Simulation summary

- rock-salt GaN (001) surface (space group Fm-3m), slab thickness = 6.4 Å: r2SCAN+D3(BJ) theoretical E_gap 0.00 eV [measured: bulk GaN (wurtzite, P63mc): band gap 3.42 eV (300 K)]
- monoclinic NbTe2 (010) surface (space group C2/m), slab thickness = 5.5 Å: DFT (PBEsol) theoretical E_gap 0.00 eV [measured: bulk NbTe2 (C2/m): band gap 0 eV (a metal, no gap)]
- TaMo4, (0001) slab, parent-cubic {111} orientation, thickness of about 14 Å, with replacement of the outermost molybdenum by rhenium: DFT (PBE) theoretical E_gap 0.00 eV
- monoclinic ZrO2 (space group P21/c), (010) surface, 7.8 Å film: DFT (PBE) theoretical E_gap 2.20 eV [measured: bulk ZrO2 (monoclinic, P21/c): band gap 5.83 eV (direct)]
- InAl3O6 (space group R3): DFT-LDA theoretical E_gap 3.84 eV
- Cs2Pd2PtSe4 (space group Fmmm): HSE06@PBE theoretical E_gap 1.82 eV
- YSb, (001) slab, approximately 9 Å thick, with Sc on the outermost Y sites: HSE06 hybrid DFT theoretical E_gap 0.00 eV
- cubic SrF2 (space group Fm-3m), (110) surface, 10.2 Å film: DFT (PBEsol) theoretical E_gap 5.55 eV
- BaYbPBr (11-20) surface (space group R3m), slab thickness = 4.4 Å: DFT (PBE) (remark: 4f levels left out) theoretical E_gap 1.28 eV
- TiRuO4 (110) surface (space group I41md), slab thickness = 9.3 Å: r2SCAN meta-GGA theoretical E_gap 0.00 eV
- ordered In0.5Ga0.5As, (100) slab, film thickness ca. 12 Å, Miller–Bravais indices {11-20} in the underlying hexagonal lattice: HSE06 hybrid DFT theoretical E_gap 1.64 eV
- MgZn4S5 (space group I-4): PBEsol+D3 theoretical E_gap 2.56 eV
- theta-Al2O3 (space group C2/m), (100) surface, 5.8 Å film: rev-vdW-DF2 theoretical E_gap 4.23 eV [measured: bulk Al2O3 (θ, C2/m): band gap 7.4 eV]
- ordered Cs0.5Rb0.5O (100) surface (space group Imm2), slab thickness = 6.3 Å: HSE06@PBE theoretical E_gap 2.11 eV
- β-GaSe (space group P63/mmc), two-dimensional (2D) nanosheet, 1 monolayer: DFT-LDA theoretical E_gap 1.87 eV [measured: GaSe (P63/mmc): band gap 2.3 eV (film, 3 layers, 77 K, scanning tunnelling spectroscopy)]
- ordered Ca0.75Sr0.25 (space group Pm-3m): r2SCAN+D4 theoretical E_gap 0.00 eV
- ordered In0.5Ga0.5N (010) surface (space group Pmc21), slab thickness = 11.8 Å: HSE06@PBE theoretical E_gap 1.28 eV [measured: In0.5Ga0.5N (alloy, wurtzite, P63mc): band gap 1.75 eV (film, 295 K, optical absorption)]
- ordered Mg0.25Zn0.75SiN2 (space group P1): DFT (PBEsol) theoretical E_gap 3.42 eV
- wurtzite BN (11-20) surface, slab thickness = 6.4 Å: HSE06@PBE theoretical E_gap 5.06 eV [measured: bulk BN (hexagonal, P63/mmc): band gap 6.4 eV (approximate)]
- AlGa5P6 (space group Cm): revPBE+D3(BJ) theoretical E_gap 1.75 eV
- MnPtSe4, sheet: PBE+U (remark: doubtful: the gap is so narrow that the bands may be crossed or inverted) theoretical E_gap 0.07 eV
- orthorhombic ZnGeN2 (space group Pna21), (100) surface, 13.8 Å film: DFT (PBE) theoretical E_gap 0.95 eV [measured: bulk ZnGeN2 (orthorhombic, Pna21): band gap 3.3 eV (direct)]
- orthorhombic CsPbBr3 (010) surface, slab thickness = 9.1 Å: r2SCAN meta-GGA theoretical E_gap 3.63 eV
- Th2Ag (101) surface (space group I4/mcm), slab thickness = 11.3 Å: r2SCAN meta-GGA theoretical E_gap 0.00 eV [measured: bulk Th2Ag (I4/mcm): band gap 0 eV (a metal, no gap)]
- HfSnSe2Te2 (space group Pm), sheet, 1 layer: PBE+D3(BJ) theoretical E_gap 0.00 eV
- K2Zn2O3 (space group P21/c): DFT (PBE) theoretical E_gap 1.57 eV
- PtNi2Si3 (space group P-4m2): WC theoretical E_gap 0.00 eV
- TiS2 (space group P63/mmc), two-dimensional (2D) nanosheet, 1 monolayer: rev-vdW-DF2 theoretical E_gap 0.74 eV [measured: TiS2 (P-3m1): band gap 1.0 eV (film, 1 layer, ARPES)]
- HfO2 (space group P42/nmc): HSE06@PBE theoretical E_gap 6.33 eV [measured: HfO2 (monoclinic, P21/c): band gap 6.0 eV (approximate)]
- chalcopyrite BeGeAs2: r2SCAN meta-GGA theoretical E_gap 0.93 eV
- Al5InN2P4 (space group Pm): TPSS theoretical E_gap 0.60 eV
- zinc-blende InSb (110) surface (space group F-43m), slab thickness = 9.2 Å: WC theoretical E_gap 0.77 eV [measured: bulk InSb (F-43m): band gap 0.17 eV (298 K, direct)]